Computed values

DFT (LDA) run on Sc3GaN2 (space group P63/mmc) finished: volume per atom = 13.6 Å³/atom
r²SCAN+rVV10 run on HfTaSe (space group P4/nmm) finished: volume per atom = 19.9 Å³/atom
r²SCAN+rVV10 run on Co2Sn13 (space group P-1) finished: volume per atom = 25.4 Å³/atom
r²SCANh run on RuCuGe24Si32P6 (space group P1) finished: volume per atom = 20.6 Å³/atom
DFT (r2SCAN) run on CaCu3Co4O12 (space group Im-3) finished: volume per atom = 8.8 Å³/atom
DFT (r2SCAN) run on Sr16LaY7Ta8O48 (space group I4/m) finished: volume per atom = 14.3 Å³/atom
DFT (r2SCAN) run on Na3AlTe3 (space group P2_1/c) finished: volume per atom = 31.2 Å³/atom; vs experiment: volume 31.50 Å³/atom (diffraction)
DFT (r2SCAN) run on Co2Ir (space group Cm) finished: volume per atom = 12.2 Å³/atom